{"compound": "Zr2SnBaO6", "space_group": "Pmm2", "system": "-3.6% biaxial strain in the (010) plane, other dimensions held", "method": "r2SCAN", "effective mass of electrons [mₑ]": 0.80}
{"compound": "CaCl2-type CaBr2", "space_group": "Pnnm", "system": "+0.5% uniaxial strain along [010]", "method": "HSE06@PBE", "calculated min. direct gap [eV]": 5.951}
{"compound": "Ag5NI2", "space_group": "R-3m", "method": "r2SCAN", "V/N [Å³ per atom]": 23}
{"compound": "Ti2CN", "space_group": "P-3m1", "method": "r2SCAN", "frequency of the lowest Γ-point optical mode (negative values denote imaginary frequencies) [cm^-1]": 244.5}
{"compound": "ordered AlP0.2Sb0.8", "space_group": "R3m", "method": "PET-OMAD-S (machine-learned potential)", "V/N [Å³ per atom]": 27}
{"compound": "zinc tin trioxide", "space_group": "R32", "system": "started as R32", "measured": "ZnSnO3 (phase not stated): band gap = 3.5 eV (1e+20 carriers per cm³)", "method": "r2SCAN", "calculated bandgap energy [eV]": 1.8}
{"compound": "B2 AuCd", "space_group": "Pm-3m", "method": "r2SCAN+rVV10", "density of states within about 0.2 eV of the Fermi energy [states/eV per atom]": 0.235, "Fermi velocity averaged over the Fermi surface [10⁵ m/s]": 15.80}
{"compound": "rutile magnesium difluoride", "system": "-4.5% uniaxial strain along [100]", "measured": "unstrained MgF2 (P42/mnm): optical gap = 11.8 eV (single crystal, approximate one-photon absorption edge)", "method": "HSE06@PBE", "calculated min. direct gap [eV]": 9.416}
{"compound": "InCuAg2", "space_group": "P3m1", "method": "PET-MAD-S 1.6 (machine-learned potential)", "C44 [GPa]": 36.45, "Poisson's ratio (Voigt–Reuss–Hill average)": 0.354, "isotropic aggregate V_P [km s⁻¹]": 3.462, "v_t (polycrystal) [km s⁻¹]": 1.647, "Debye temperature derived from elastic moduli [K]": 212.6}
{"compound": "CuIrWTi", "space_group": "P4mm", "method": "RPBE", "V/N [Å³ per atom]": 15}
{"compound": "TiZrBa2O6", "space_group": "P4mm", "measured": "TiZrBa2O6 (alloy, Pm-3m): band gap = 3.3 eV (diffuse reflectance)", "method": "revPBE", "calculated bandgap energy [eV]": 1.8}
{"compound": "Ta2W2CN3", "space_group": "Cm", "method": "PBEsol", "density [g/cm3]": 13.13, "average nearest-neighbor distance ⟨d_NN⟩ [Å]": 1.965, "a-axis length [Å]": 13.12, "lattice constant b [Å]": 3.102, "c lattice constant [Å]": 5.273, "∠(a, c) of the conventional cell [°]": 112.6}